* tetragonal SnO, ε_[110] = -2%, uniaxial: r²SCAN+D3(BJ) V/N 17.0 Å³/atom; vs lab value: unstrained SnO (P4/nmm): volume = 17.46 Å³/atom (diffraction)
* TiCu2Ni2 (space group I4/mmm), lattice parameters set to TiCu2Al2 values: PBEsol (remark: without LO-TO splitting) highest Γ-point phonon frequency 187 1/cm
* Re2SSe3 (space group P-3m1): r²SCAN+rVV10 lowest ω_opt(Γ) (< 0 if imaginary) -246.1 1/cm
* Sn2As2Te5 (space group P-3m1), -2% biaxial strain in the (0001) plane: r²SCAN+rVV10 (remark: doubtful) lowest ω_opt(Γ) (< 0 if imaginary) 17.18 1/cm
* CaSn2 (space group P-3m1): PET-MAD-S 1.6 (machine-learned potential) lowest ω_opt(Γ) (< 0 if imaginary) 129.6 1/cm
* MnFe2Pt3 (space group P4/mmm): HSE03 (remark: not the ground state) calculated bandgap energy 0.00 eV
* CuPN2 (space group I-42d), (110) biaxial strain, ε = -1.6%: PBEsol calculated E_g (direct) 1.966 eV
* Si3C (space group P3m1), 15 GPa: r²SCAN mean density of states in a window of roughly ±0.2 eV centred on E_F 0.259 states/eV per atom, mean Fermi velocity ⟨v_F⟩ 6.847 10⁵ m/s